- ordered Cd0.4Zn0.6Te (#160), neutral Cd-on-Te antisite (site 3 of 5), cell size N_atoms = 40: r2SCAN (remark: doubtful) computed gap between filled and empty levels 0.227 eV
- Ta2O5 (Pmmn), Al substituting for Ta, 12.5% Al: r2SCAN lattice constant a 3.821 Å, lattice constant b 12.84 Å, lattice constant c 3.861 Å, mean distance from the doped site to its 6 nearest neighbours 1.906 Å, change in volume per atom -2.039 %
- G-phase Al16Ni7Ti6, Fe on the Ni site (site 1 of 2), 1 out of 7: HISS density of states within about 0.4 eV of the Fermi level 0.277 states/eV per atom
- Ga2VNb3C2 (#156): MACE-MPA-0 (machine-learned potential) lowest optical phonon at the zone centre (negative if imaginary) 79.12 cm⁻¹
- 1T-hafnium disulfide (#164), Re on the Hf site, 1 out of 9: r²SCAN+rVV10 net spin moment of the cell 3 μB
- BeCu2GeTe4 (I-4), neutral F interstitial, 40-atom cell, from the pure elements: r2SCAN (remark: doubtful) formation energy -2.79 eV
- MoCa3O6 (#148): PBEsol electron effective mass 1.66 m_e
- CuAgAuPd (#99): r2SCAN formation energy -0.10 eV/atom
- calciotantite (Ta4CaO11): r²SCAN0 computed widest gap near the Fermi level 6.202 eV, computed gap between filled and empty levels 6.202 eV [observed: band gap = 4.4 eV (powder)]
- RhNiCuZn (F-43m): PBEsol lowest optical phonon at the zone centre (negative if imaginary) 174.8 cm⁻¹
- MnNi3 (P63/mmc), Cd substituting for Mn, 1 in 6: OFR2 density of states within about 0.4 eV of the Fermi level 0.967 states/eV per atom, spin polarisation near the Fermi level -26.49 %, net spin moment of the cell 27.96 μB, largest spin moment on one atom 3.494 μB
- Al3Cr (#139), Sb on the Cr site, 1 out of 8: LDA density of states within about 0.4 eV of the Fermi level 0.506 states/eV per atom, spin polarisation near the Fermi level 3.39 %, net spin moment of the cell 1.989 μB, largest spin moment on one atom 1.924 μB
- (100)-oriented potassium tin tribromide surface (#63), 8.6 Å slab: LDA ionization potential 5.36 eV
- PtSn2TiSe8 (#10), neutral Se vacancy (next to 1 Sn and 2 Ti), 24-atom supercell, referenced to the pure elements: r²SCAN+rVV10 formation energy 1.64 eV
- (100)-oriented GaAgMg2Se4 surface (#121), 6.0 Å slab: PBEsol surface energy 0.69 J/m2
- (10-10)-oriented Al3FeZr3Si2 surface (#189), 22.8 Å slab: HISS density of states within about 0.2 eV of the Fermi level 0.317 states/eV per atom
- IrCaSr2 (#62), neutral interstitial Xe, 32-atom supercell, referenced to the pure elements: OFR2 (remark: doubtful: it includes the strain energy of another functional's geometry) formation energy 3.00 eV
- (001)-oriented PbAgAsS3 surface (#14), 3.6 Å slab: TASK ionization potential 5.11 eV
- NiMn3P4 (#6): SG4 density of states within about 0.4 eV of the Fermi level 0.526 states/eV per atom
- Ga6Te2Se3S (#8), 2D sheet, 2 monolayers: r²SCAN+D3(BJ) mean distance to the nearest neighbour 2.449 Å, height between the outermost atoms 12.74 Å, mean spacing of the layers 7.326 Å
- TaLi7O6 (#146), Fe on the Li site (site 1 of 3), 1 out of 28: r2SCAN net spin moment of the cell 3 μB, largest spin moment on one atom 3.085 μB
- Ti5P3 (#193): TM density of states within about 0.4 eV of the Fermi level 0.836 states/eV per atom
- SnPb5Se3Te3 (#8), neutral Sn-on-Te antisite (site 1 of 3), cell size N_atoms = 36: optB88-vdW (remark: doubtful: the moment doesn't fit the electron count, so bands are partly filled on this k-mesh) net spin moment of the cell 0.545 μB, largest spin moment on one atom 0.118 μB
- (110)-oriented Mo5V4 surface (#12), 3.7 Å slab: r2SCAN work function 4.18 eV